Computed values

V<sub>3</sub>Ru (Fm-3m, cubic)
functional: DFT-LDA
electronic density of states near the Fermi level (within about 0.4 eV): 0.692 states/eV per atom

(100) In<sub>2</sub>AlN<sub>2</sub>As surface (Imm2, orthorhombic), slab thickness = 9.2 Å
functional: rev-vdW-DF2
ionization potential (IP): 5.30 eV

YTaGe (P4/nmm, tetragonal), substitutional Sb impurity at the Ge site (Sb<sub>Ge</sub>), substitution level 1/8
functional: rev-vdW-DF2
remark: doubtful: it includes the strain energy of another functional's geometry
energy of substitution: 0.21 eV

(001) Pb<sub>2</sub>CdS<sub>3</sub> surface (Cmcm, orthorhombic), slab thickness = 8.7 Å
functional: PET-OMAD-S (machine-learned potential)
γ<sub>surf</sub>: 0.26 J/m²

Be<sub>2</sub>CdSe<sub>3</sub> (Fdd2, orthorhombic)
functional: hybrid DFT (HSE06)
E<sub>f</sub>: -0.82 eV/atom

TeP<sub>2</sub>O<sub>6</sub>Cl<sub>2</sub> (P-3, trigonal)
functional: rev-vdW-DF2
remark: doubtful: two programs disagree under rev-vdW-DF2
harmonic mean of the directional hole effective masses: 3.973 m0

HgZnSe2 (Cm), (010) surface, 6.2 Å film
functional: hybrid DFT (HSE06)
γ<sub>surf</sub>: 0.27 J/m²

NbNi<sub>2</sub>Cu (Pmmn, orthorhombic)
functional: PET-OMat-S (machine-learned potential)
volume per atom: 12.7 Å³ per atom

(010) Pt<sub>5</sub>Cu<sub>7</sub> surface (C2/m, monoclinic), slab thickness = 4.0 Å
functional: PET-OMat-S (machine-learned potential)
γ<sub>surf</sub>: 1.67 J/m²

YAuBi<sub>2</sub>, (101) film, ~8 Å thick ({112} of the parent tetragonal lattice)
functional: hybrid DFT (HSE06)
electronic density of states near the Fermi level (within about 0.2 eV): 0.365 states/eV per atom

YVO<sub>4</sub> (I4<sub>1</sub>/amd, tetragonal), substitutional Ir impurity at the vanadium site (Ir<sub>V</sub>), with 25% iridium
functional: hybrid DFT (HSE06)
lattice parameter along the a axis: 7.142 angstrom
unit-cell parameter c: 6.359 angstrom
⟨d⟩ from the doped site to its 4 NNs: 1.828 angstrom
change in average atomic volume: 2.078 %

2H-VS<sub>2</sub> (P6<sub>3</sub>/mmc, hexagonal), sheet, 3L
functional: rev-vdW-DF2
cleavage energy: 0.42 J/m²

TiCl<sub>2</sub> (C2/m, monoclinic), sheet, 1L
functional: r²SCAN+D3(BJ)
EA: 4.39 eV

SiBiTe<sub>3</sub> (P-31m, trigonal), sheet, 1L
functional: SevenNet-0+D3(BJ) (machine-learned potential)
cleavage energy: 0.31 J/m²

(101) Mo<sub>2</sub>Ni surface (I4/mcm, tetragonal), slab thickness = 7.4 Å
functional: DFT (r2SCAN)
electronic density of states near the Fermi level (within about 0.2 eV): 1.048 states/eV per atom

ordered Sr<sub>2</sub>InAu<sub>3</sub>Sn<sub>1.5</sub>Ge<sub>2.5</sub> (Fmm2, orthorhombic)
functional: optPBE-vdW
electronic density of states near the Fermi level (within about 0.4 eV): 0.324 states/eV per atom
enthalpy of mixing ΔH<sub>mix</sub> from the P-4m2 end members Sr<sub>2</sub>InAu<sub>3</sub>Sn<sub>4</sub> and Sr<sub>2</sub>InAu<sub>3</sub>Ge<sub>4</sub>: 2.679 meV per atom

In<sub>2</sub>SbSe (C2/m, monoclinic)
functional: PET-MAD-S 1.6 (machine-learned potential)
volume per atom: 26.5 Å³ per atom

CsCdBiBr6 (P312)
functional: r²SCAN+D3(BJ)-ATM+SOC
remark: doubtful
harmonic mean of the directional hole effective masses: 5.944 m0

Ti<sub>3</sub>SiCN (P-3m1, trigonal), neutral C vacancy (V<sub>C</sub>), 48-site supercell, all Δμ = 0 relative to the elemental phases
functional: PET-OMat-S (machine-learned potential)
formation energy E<sub>f</sub>: 2.36 eV

ordered Ba<sub>0.5</sub>Sr<sub>0.5</sub>TiO<sub>3</sub> (Fm-3m, cubic)
functional: DFT (PBEsol)
relative permittivity ε<sub>r</sub> (electronic contribution, averaged over directions): 6.561
mean long-wavelength refractive index: 2.561
refractive index difference n<sub>e</sub> − n<sub>o</sub>: 0.000
experiment: Ba0.5Sr0.5TiO3 (alloy, Pm-3m): electronic permittivity = 5.72 (298 K, square of refractive index, film deposited at 40% OMR, refractive index squared), refractive index = 2.45 (film, at 470 nm, 298 K)

(11-20) BaSr<sub>2</sub>Mg<sub>2</sub>In<sub>2</sub> surface (R-3m, rhombohedral), slab thickness = 5.2 Å
functional: r²SCAN+SOC
ionization potential (IP): 2.71 eV

ilmenite-type MgGeO<sub>3</sub>, substitutional Pb impurity at the Mg site (Pb<sub>Mg</sub>), substitution level 1/8
functional: DFT (r2SCAN)
calculated largest gap near E<sub>F</sub>: 2.798 eV
calculated occupied-unoccupied gap: 2.798 eV
experiment: undoped MgGeO3 (Pbca): optical gap = 5.68 eV (polycrystal, 295 K, diffuse reflectance)

Cd<sub>5</sub>BeS<sub>3</sub>Te<sub>3</sub> (Cm, monoclinic)
functional: DFT (r2SCAN)
photon energy at which the absorption coefficient reaches 10 μm⁻¹: 2.894 eV
power reflection coefficient at 589 nm: 22.98 %
refractive index n (λ = 589 nm): 2.830
k at 589 nm: 0.172
refractive index n (λ = 193 nm): 1.912
k at 193 nm: 2.030

LaPtSb (P63mc), neutral Sb vacancy, 24-atom cell
functional: DFT (r2SCAN)
electronic density of states near the Fermi level (within about 0.4 eV): 0.333 states/eV per atom